Calculated properties

When LiInO2 (I41/amd) (+1.2% biaxial strain in the (001) plane) is calculated with PBEsol, the strain energy per atom is 2.003 meV/atom and the average in-plane stress (tensile positive) is 2.559 GPa. We ran PBEsol on ZrO2 (P42/nmc) (+2% biaxial strain in the (110) plane) and found that its calculated direct gap E_g,dir is 3.979 eV. Experimentally, ZrO2 (tetragonal, P42/nmc) has a smallest direct gap of 5.87 eV (film, nanostructure, 5 nm layers in Al2O3 nanolaminate, Al2O3 absorption subtracted, optical transmission and reflection). When cubic Mn1 Zn3 (Pm-3m) is calculated with PBE (remark: not the ground state), the bulk modulus B is 89 GPa. We ran PBE+U on orthorhombic Ba1 Hf1 O6 Sr1 Ti1 (Pmmm) (-2% uniaxial strain along [001]) and found that its strain energy per atom is 4.583 meV/atom and its uniaxial tensile stress (negative in compression) is -5.369 GPa. When an isolated sheet of Hf1 Se1 Te1 is calculated with HSEsol, the calculated energy gap is 0.4 eV. When AlB5N6 (Amm2) is calculated with GFN1-xTB (tight binding) (remark: doubtful: it relaxed to a cell whose proportions differ from the given one's by over 8%), the mean atomic volume is 11 Å³ per atom. When monoclinic Mo4 S4 Se1 Te3 (Cm) (+1.6% biaxial strain in the (100) plane) is calculated with PBE+D3(BJ), the lattice parameter along the a axis is 26.30 angstrom, the unit-cell edge length b is 3.341 angstrom, the c-axis lattice parameter is 5.771 angstrom, the volumetric mass density is 6.533 g/cm³, the nearest-neighbor distance averaged over all atoms is 2.501 angstrom and the shortest Te–X distance (X in the first shell) is 2.693 angstrom. When L10 NiFe (P4/mmm) (+2% uniaxial strain along [001]) is calculated with MACE-MPA-0 (machine-learned potential), the mean atomic volume is 11 Å³ per atom. As measured, unstrained NiFe (P4/mmm) has a volume of 11.49 Å³/atom (diffraction). We ran LDA on β-In2S3 (-1% biaxial strain in the (001) plane) and found that its CBM effective mass is 0.15 m0. When Bi2FeAlO6 (R3) (-2% biaxial strain in the (0001) plane) is calculated with PBEsol (remark: not the ground state), the strain along the (0001) plane normal is 1.470 %. We ran PBEsol on orthorhombic Al1 As4 Ga3 (Amm2) (at 1.5 GPa) and found that its harmonic mean of the directional hole effective masses is 0.118 m0. We ran optB88-vdW on monoclinic Cu1 Ge1 Mg2 O4 (Cm) (+0.75% uniaxial strain along [001]) and found that its mean atomic volume is 11 Å³ per atom. We ran LDA on orthorhombic Ba1 Bi1 Cl1 O2 (Cmcm) and found that its lattice parameter along the a axis is 5.782 angstrom, its unit-cell edge length b is 12.55 angstrom, its c-axis lattice parameter is 5.628 angstrom, its volumetric mass density is 6.728 g/cm³, its nearest-neighbor distance averaged over all atoms is 2.470 angstrom and its shortest O–X distance (X in the first shell) is 2.176 angstrom. As measured, it has a = 5.88, b = 12.945, c = 5.677 Å (single crystal, single-crystal X-ray diffraction, on the paper's own axes). We ran rigid-ion Morse (force field) on SrTiO3 (P4mm) (+0.8% biaxial strain in the (001) plane) (remark: doubtful) and found that its strain energy per atom is 1.215 meV/atom and its average in-plane stress (tensile positive) is 1.981 GPa. When Hf3NbN4 (Pm-3m) is calculated with TPSS, the calculated energy gap is 0.0 eV. We ran PBE on CuPt-ordered GaAlAs2 (+3.6% biaxial strain in the (0001) plane, other dimensions held) (remark: doubtful: the gap is so narrow that the bands may be crossed or inverted) and found that its calculated energy gap is 0.1 eV. When cubic Cd1 Na2 Si1 (F-43m) is calculated with LDA (remark: doubtful), the average DOS within approximately ±0.2 eV of the Fermi level is 0.050 states/eV per atom. When Co2Ni3Si10 (I4/mmm) (-1.5% biaxial strain in the (001) plane) is calculated with PET-OMat-S (machine-learned potential), the mean atomic volume is 13 Å³ per atom. When MnCo2Ni (Pmma) is calculated with PET-OMat-S (machine-learned potential), the bulk modulus B is 95 GPa. When tetragonal Pb5 S1 Te4 (I4/mmm) is calculated with PET-MAD-S 1.6 (machine-learned potential), the E_form is -0.5 eV per atom. When tetragonal Co1 Mn1 Rh6 (P4/mmm) (on the lattice of MnCoPt6) is calculated with PBEsol, the total magnetic moment per atom is 0.8 μ_B/atom. We ran MACE-MPA-0 (machine-learned potential) on SnWO5 (Pmm2) (at 4 GPa) (remark: doubtful) and found that its mean atomic volume is 14 Å³ per atom. We ran PBE+D3(BJ) on tetragonal Ga1 N2 Y1 (P-4m2) and found that its E_form is -0.9 eV per atom. When tetragonal Co1 Rh1 (P4/mmm) (at 6 GPa) is calculated with PBE, the calculated energy gap is 0.0 eV. When h-MgO (P63/mmc) (started as wurtzite) is calculated with SevenNet-l3i5 (machine-learned potential), the energy per atom referenced to the P63/mmc structure is 0.00 meV/atom. When Zn5S2SeTe2 (R3m) is calculated with MACE-MPA-0 (machine-learned potential), the elastic tensor component C44 is 18.83 GPa, the Hill-averaged Poisson ratio is 0.304, the polycrystalline longitudinal sound velocity is 3.993 km s⁻¹, the transverse acoustic velocity v_T in polycrystalline form is 2.117 km s⁻¹ and the Debye temperature from elastic wave velocities is 241.9 K. When InAl2Sb3 (P3m1) (+0.5% uniaxial strain along [0001]) is calculated with PBEsol, the lattice parameter along the a axis is 4.440 angstrom, the c-axis lattice parameter is 10.93 angstrom, the volumetric mass density is 4.753 g/cm³, the nearest-neighbor distance averaged over all atoms is 2.694 angstrom, the shortest Sb–X distance (X in the first shell) is 2.665 angstrom and the first-shell Sb bond distance (max.) is 2.821 angstrom. When monoclinic Ni2 Pt1 Si4 Ti1 (Pm) is calculated with revTPSS, the average DOS within approximately ±0.2 eV of the Fermi level is 0.440 states/eV per atom. We ran PBEsol+D3 on CuAu-ordered GaAlN2 (P-4m2) (+3% biaxial strain in the (110) plane, other dimensions held) and found that its calculated direct gap E_g,dir is 2.274 eV. We ran LDA on trigonal Bi1 Cu2 Ga1 O4 (P-3m1) and found that its CBM effective mass is 0.50 m0. We ran LAK on hcp Ir (P63/mmc) (-1% biaxial strain in the (0001) plane) and found that its mean atomic volume is 15 Å³ per atom. In the lab, unstrained Ir (Fm-3m) shows a volume of 14.15 Å³/atom (diffraction). We ran PBEsol on 10H-ZnS (P63mc) (+1.5% biaxial strain in the (0001) plane) and found that its mean atomic volume is 20 Å³ per atom. In experiments on unstrained ZnS (10-layer polytype, P63mc), the volume is 19.76 Å³/atom (diffraction).